Simulation summary

At the PBE+D3(BJ) level, VReS4 in P-6m2 ((0001)-plane biaxial strain: +1.5%) shows a V/N of 17 Å³ per atom.

According to GGA-PBE, Y3LuO6 in R3 has a V/N of 14 Å³ per atom.

According to PET-OMAD-S (machine-learned potential), Sn2HfGeN4 in Cm has a V/N of 15 Å³ per atom.

According to PET-OMat-S+D3(BJ) (machine-learned potential), diantimony tritelluride in R-3m has a V/N of 32 Å³ per atom. As measured, it has a volume of 31.97 Å³/atom (302 K, diffraction).

At the GGA-PBE level, Ga4PAs2Sb in Pm shows a V/N of 24 Å³ per atom.

According to MACE-MPA-0 (machine-learned potential), Y2GaAlO6 in R3 has a V/N of 12 Å³ per atom.

At the GFN1-xTB (tight binding) level, 3C-SiC in F-43m (+2% biaxial strain in the (111) plane) shows a V/N of 12 Å³ per atom. Experiment gives unstrained SiC (F-43m) a volume of 10.35 Å³/atom (diffraction).

According to GGA-PBE, aluminium antimonide in P4/mmm has a V/N of 23 Å³ per atom. In experiments on AlSb (F-43m), the volume is 28.86 Å³/atom (diffraction).

At the PET-OMat-S (machine-learned potential) level, GeSi2O6 in C222 ((100)-plane biaxial strain: +1%) shows a V/N of 15 Å³ per atom.

At the CHGNet 0.3.0+D3(BJ) (machine-learned potential) level, GaAl2N3 in Immm ([100] axis strained uniaxially by +1.6%) shows a V/N of 9 Å³ per atom.

At the GGA-PBEsol level, Sn3Ge2SiN8 in C2/m shows a V/N of 11 Å³ per atom.

At the PET-OMat-S (machine-learned potential) level, ordered In0.5Al0.5 in R-3m (remark: doubtful: it relaxed to a cell whose proportions differ from the given one's by over 8%) shows a V/N of 22 Å³ per atom.

According to PET-OMat-S (machine-learned potential), CaTi2O4 in Cmcm has a V/N of 11 Å³ per atom. Measurements on it find a volume of 10.87 Å³/atom (diffraction).

According to GGA-PBEsol, AlGa3N2P2 in P3m1 ((0001)-plane biaxial strain: +0.8%) has a V/N of 16 Å³ per atom.

According to r²SCAN, wurtzite beryllium selenide in P6_3mc has a V/N of 17 Å³ per atom.

According to vdW-DF-cx, ordered Mg0.4Zn0.6O in I-4m2 has a V/N of 12 Å³ per atom.

According to GGA-PBE, CsCu2Br3 in Cmcm has a V/N of 32 Å³ per atom. Experimentally, CsCu2Br3 (Cmcm) has a volume of 29.52 Å³/atom (diffraction).

At the PET-OMat-S (machine-learned potential) level, Li2MnFeO4 in I-4m2 ([110] axis strained uniaxially by +2%) shows a V/N of 9 Å³ per atom.

According to GGA-PBEsol, GeIn2S2Te2 in I-4m2 has a V/N of 26 Å³ per atom.

According to PBE+U, Cs3Gd2Br9 in R-3c has a V/N of 41 Å³ per atom.

At the GGA-PBE level, antiperovskite Mn3PdN (remark: not the ground state) shows a V/N of 12 Å³ per atom. In the lab, Mn3PdN (Pm-3m) shows a volume of 12.60 Å³/atom (diffraction).

According to PET-OMAD-S (machine-learned potential), K2NaGaP2 in Ibam ([010] axis strained uniaxially by -1.5%) has a V/N of 25 Å³ per atom. Experiment gives unstrained K2NaGaP2 (Ibam) a volume of 25.56 Å³/atom (diffraction).

At the r²SCAN level, cubic BaFeO3 in Pm-3m shows a V/N of 12 Å³ per atom. Experimentally, BaFeO3 (R3m) has a volume of 13.08 Å³/atom (293 K, diffraction).

According to PET-OMat-S (machine-learned potential), B3Al3N4P2 in Cm has a V/N of 11 Å³ per atom.

At the GGA-PBEsol level, In6GaNAs6 in R3m shows a V/N of 26 Å³ per atom.

At the SevenNet-0 (machine-learned potential) level, AuCr2GaO4 in C2/m (remark: not the ground state) shows a V/N of 12 Å³ per atom.

At the GGA-PBE level, GeSiO4 in P21/c (+2.4% biaxial strain in the (010) plane) shows a V/N of 9 Å³ per atom.

At the PET-OMat-S (machine-learned potential) level, IrCoAgAl in F-43m shows a V/N of 14 Å³ per atom.

At the r²SCAN level, Ta2W3VC6 in Cm (-1% biaxial strain in the (010) plane) shows a V/N of 10 Å³ per atom.

According to GGA-PBEsol, Ag3In in P-6m2 has a V/N of 18 Å³ per atom. As measured, Ag3In (Pm-3m) has a volume of 17.79 Å³/atom (diffraction).

According to MACE-MPA-0 (machine-learned potential), CoPd2NiGe4 in Pm ((001)-plane biaxial strain: -0.5%) has a V/N of 15 Å³ per atom.

At the MACE-MPA-0 (machine-learned potential) level, Sr2HfTiO6 in Pmm2 shows a V/N of 13 Å³ per atom.